{"compound": "ordered PbTe₀.₇₅S₀.₂₅", "space_group": "Cmmm, no. 65", "method": "PBE", "volume [Å³ per atom]": 31.3}
{"compound": "Sn₂GeSiO₈", "space_group": "Cmm2, no. 35", "system": "-4.5% [001] uniaxial strain", "method": "rigid-ion Morse (force field)", "volume [Å³ per atom]": 10.1}
{"compound": "Mg2SnSiN4", "space_group": "I-4", "system": "-1.5% biaxial strain in the (100) plane", "method": "PET-OMat-S (machine-learned potential)", "volume [Å³ per atom]": 12.3}
{"compound": "ZrTi3S8", "space_group": "C222", "system": "-0.5% biaxial strain in the (001) plane", "method": "r²SCAN", "volume [Å³ per atom]": 20.9}
{"compound": "ordered Hf₀.₇₅Zr₀.₂₅O₂", "space_group": "Cmmm, no. 65", "system": "under an applied pressure of 5 GPa", "method": "MACE-MPA-0 (machine-learned potential)", "volume [Å³ per atom]": 10.8}
{"compound": "Yb₂SO", "space_group": "P4/mmm, no. 123", "system": "ε_biax = +2% in the (001) plane", "method": "PBEsol", "volume [Å³ per atom]": 18.1}
{"compound": "Ta", "space_group": "Fm-3m", "method": "LDA", "volume [Å³ per atom]": 17.7, "lab value": "Ta (P-421m): volume 18.34 Å³/atom (diffraction)"}
{"compound": "W₂MnC₂", "space_group": "P4/mbm, no. 127", "method": "PBE", "volume [Å³ per atom]": 10.4}
{"compound": "MgMn2Se4", "space_group": "Fd-3m", "system": "spins ferromagnetic", "method": "LDA", "volume [Å³ per atom]": 19.5}
{"compound": "Al3PAs2", "space_group": "P3m1", "method": "PBEsol", "volume [Å³ per atom]": 22.1}
{"compound": "CuSbF₂Cl₂", "space_group": "P4mm, no. 99", "method": "PBE+D3(BJ)", "volume [Å³ per atom]": 17.8}
{"compound": "ordered GaP₀.₇₅As₀.₂₅", "space_group": "Amm2, no. 38", "method": "MACE-MPA-0+D3(BJ) (machine-learned potential)", "volume [Å³ per atom]": 20.9}
{"compound": "ReO3-type WO₃", "system": "ε_biax = +2% in the (001) plane", "method": "PET-OMat-S (machine-learned potential)", "volume [Å³ per atom]": 14.9, "lab value": "unstrained WO3 (P21/c): volume 13.24 Å³/atom (diffraction)"}
{"compound": "CuIrNiAl", "space_group": "R3m, no. 160", "method": "SevenNet-l3i5 (machine-learned potential)", "volume [Å³ per atom]": 12.6}
{"compound": "NaAg2PS4", "space_group": "I-42m", "system": "-1.2% uniaxial strain along [001]", "method": "MACE-MPA-0 (machine-learned potential)", "volume [Å³ per atom]": 22.8}
{"compound": "In₃GaTeSe₃", "space_group": "Pm, no. 6", "system": "ε_biax = -1.5% in the (001) plane", "method": "r²SCAN+D3(BJ)", "volume [Å³ per atom]": 29.2}
{"compound": "wurtzite CdSe", "system": "ε_biax = -0.8% in the (0001) plane", "method": "PET-MAD-S 1.6 (machine-learned potential)", "volume [Å³ per atom]": 28.6, "lab value": "unstrained CdSe (P63mc): volume 28.05 Å³/atom (diffraction)"}
{"compound": "TiTa₂NbCo₈", "space_group": "R3m, no. 160", "system": "-0.8% [0001] uniaxial strain", "method": "PBEsol", "volume [Å³ per atom]": 12.1}
{"compound": "hcp Cd", "space_group": "P63/mmc", "system": "at 2 GPa", "method": "PET-OMat-S (machine-learned potential)", "volume [Å³ per atom]": 21.6, "lab value": "Cd (P63/mmc) at ambient pressure: volume 21.59 Å³/atom (diffraction)"}
{"compound": "MgGeN₂", "space_group": "P3m1, no. 156", "system": "ε_biax = +1% in the (0001) plane", "method": "PBEsol", "volume [Å³ per atom]": 12.2}
{"compound": "MgZn4O5", "space_group": "R3m", "system": "-2% biaxial strain in the (10-10) plane", "method": "MACE-MPA-0 (machine-learned potential)", "volume [Å³ per atom]": 12.1}
{"compound": "W4S3Se5", "space_group": "P3m1", "system": "+2.25% uniaxial strain along [0001]", "method": "r²SCAN+D3(BJ)", "volume [Å³ per atom]": 19.9}
{"compound": "Hf3NbO8", "space_group": "Pm-3m", "system": "at 4.5 GPa", "method": "PBEsol", "volume [Å³ per atom]": 10.4}
{"compound": "SbAl₅P₃As₃", "space_group": "Cm, no. 8", "method": "GFN1-xTB (tight binding)", "volume [Å³ per atom]": 20.4}